Computed values

- Tl2AgSbSe4 (No. 121): r2SCAN density 6.90 g/cm³, E_hull (compound itself excluded from the hull) 19 meV/atom, cohesive energy of the solid 2.77 eV per atom
- Co2BeSi (No. 225): r2SCAN density 6.85 g/cm³, E_hull (compound itself excluded from the hull) -70 meV/atom, cohesive energy of the solid 4.98 eV per atom, density of states at the Fermi level 0.28 per eV per atom
- As (No. 164): r2SCAN+rVV10 formation enthalpy 0.0 eV per atom [expt.: As (yellow): formation enthalpy 0.153 eV/atom (298 K, relative to gray As)]
- U3P3S (No. 161), species: ice, start: crystal: PBE first-step mass uptake from ice 0.8 %
- NaGe2VO6 (C2/c): r2SCAN average volume per atom 12 Å3/atom [expt.: volume 11.60 Å³/atom (diffraction)]
- LiReO4 (No. 152), gap: HSE06, wavelength: 589, thickness: 500: r2SCAN with independent particles and HSE06's gap, where absorption reaches 1 per μm photon energy at α = 1 × 10⁴ cm⁻¹ 6.00 eV
- ZrNbTe (No. 129): r2SCAN+rVV10 density 7.39 g/cm³, cohesive energy of the solid 5.68 eV per atom, density of states at the Fermi level 0.863 per eV per atom
- Mn4FePt5 (No. 47): r2SCAN formation enthalpy -0.7 eV per atom
- BaTiO2F (P4/mmm): PBE maximum local moment m_max 0.64 Bohr magnetons, magnetization 0.00 T, abs((N_↑ − N_↓)/(N_↑ + N_↓)) at E_F 0.0 %, magnetic energy difference ΔE = E_other − E_FM (lowest-energy other order) -27 meV per magnetic atom
- Ir2Te3 (Pbcn): r2SCAN+rVV10 net spin moment 0.0 Bohr magnetons per atom
- BaGa2SnSe6 (No. 1): HSE06 computed E_g 2.5 eV [expt.: BaGa2SnSe6 (trigonal, R3): band gap 1.95 eV]
- Co2Mn3O8 (No. 31), transition: Curie: r2SCAN+U fit to orders mean-field estimate of the Curie point from J_ij fitted to spin-configuration energies 240 K, θ_CW (fit to energies of magnetic configurations) -141 K, spin-wave bandwidth (total-energy mapping method) 58 meV, spin-wave stiffness D from energy mapping 140 meV Å²
- Co5Pd13Sn2 (No. 123): PBE maximum local moment m_max 2.07 Bohr magnetons, magnetization 0.49 T, abs((N_↑ − N_↓)/(N_↑ + N_↓)) at E_F 76 %, magnetic energy difference ΔE = E_other − E_FM (lowest-energy other order) 1 meV per magnetic atom
- RbInH2 (No. 12): r2SCAN average volume per atom 26 Å3/atom
- NiMn(PO4)F (C2/c): PBE+U energy gain of the most stable altermagnetic configuration over the lowest non-altermagnetic one 6.7 meV per magnetic atom, average altermagnetic spin splitting 0.028 eV, maximum altermagnetic spin splitting 0.17 eV
- PoTe2 (P-3m1): vdW-DF-cx computed difference between the minimum direct gap and the fundamental band gap of the freestanding monolayer 0.06 eV, monolayer ionization potential 5.47 eV, vacuum potential step across an isolated monolayer 0.00 eV, computed band gap increase from bulk to freestanding monolayer 1.00 eV, net sheet magnetisation of a free-standing layer 0 μB per nm²
- AlO(OH) (Cmc21): r2SCAN+rVV10 energy per unit area required to peel a layer from the bulk 59.1 meV/Å², monolayer ionization potential 5.91 eV, net sheet magnetisation of a free-standing layer 0 μB per nm², computed difference between the minimum direct gap and the fundamental band gap of the freestanding monolayer 0.00 eV, computed band gap increase from bulk to freestanding monolayer -1.17 eV
- Na5Mn5P4N (No. 59): r2SCAN maximum local moment m_max 3.72 Bohr magnetons, magnetization 0.00 T, magnetic energy difference ΔE = E_other − E_FM (lowest-energy other order) -544 meV per magnetic atom
- KMnO2 (No. 59): r2SCAN+U+rVV10 density 4.04 g/cm³
- NbRhSb (No. 216): PBE maximum local moment m_max 0.55 Bohr magnetons, magnetization 0.16 T, abs((N_↑ − N_↓)/(N_↑ + N_↓)) at E_F 38 %, magnetic energy difference ΔE = E_other − E_FM (lowest-energy other order) 12 meV per magnetic atom
- Ba2LaRuO6 (No. 12): r2SCAN maximum spin polarization of the current over all directions 0.0 %, maximum altermagnetic spin splitting 0.00 eV, average altermagnetic spin splitting 0.000 eV
- chalcopyrite LiGaTe2 (No. 122): DD-RSH-CAM with spin-orbit coupling computed E_g 2.7 eV [expt.: band gap 2.31 eV (chalcopyrite)]
- KMn4O8 (No. 12): r2SCAN+U+rVV10 (remark: the magnetic order is undecided) net spin moment 0.4 Bohr magnetons per atom
- Na2CuAlP2 (No. 72): PBEsol, quasi-harmonic to first order orientationally averaged linear TEC α at T = 300 K (GGA-PBEsol) 21.6 ×10⁻⁶ K⁻¹, thermodynamic Gruneisen parameter γ_th from PBEsol at T = 300 K 1.50, α_V B_T (300 K, PBEsol) 3.17 MPa/K